DFT results

DFT (PBE) gives Zn2Hg2S3Se [P3m1, No. 156] (+2.4% equibiaxial strain in (11-20), other strain components zero) a mean nearest-neighbour distance of 2.486 Å, a minimum distance from Zn to its nearest neighbors of 2.376 Å and a distance from zinc to the furthest atom in its first coordination sphere of 2.545 Å.

DFT (PBEsol) gives Pb4S3Se [I4/mmm, No. 139] an average volume per atom of 26.3 Å³ per atom.

DFT (PBE) predicts that an ultrathin sheet of PtNbS4 (biaxial strain ε_∥ = +1.2%) (remark: doubtful: the average over energy may be far from the value at the Fermi level itself, and can even change the other way) has a N(E) within ~0.2 eV of E_F of 0.595 states/eV per atom.

AM05 gives hexagonal HfB2 an average volume per atom of 9.7 Å³ per atom. Experiment gives it a volume of 9.90 Å³/atom (diffraction).

PET-OMat-S (machine-learned potential) predicts that InGa2N3 [I-4m2] (-1% uniaxial strain along [001]) has an average volume per atom of 13.1 Å³ per atom.

MACE-MPA-0+D3(BJ) (machine-learned potential) predicts that SnGeO4 [Pmn21, No. 31] (uniaxial [100] strain of +3%) has a strain energy E_s of 8.168 meV/atom and a stress along the uniaxial loading direction (positive for tension) of 7.885 GPa.

PET-OMAD-S+D3(BJ) (machine-learned potential) gives Ga2PAs [P3m1] (on the lattice of In2PAs) a lowest q = 0 optical phonon frequency ν_opt (minus sign if imaginary) of 70.86 cm⁻¹.

DFT (LDA) gives In2GaAlO6 [P-6m2] (remark: without LO-TO splitting) a maximum zone-center phonon frequency (no LO-TO splitting) of 739 cm⁻¹.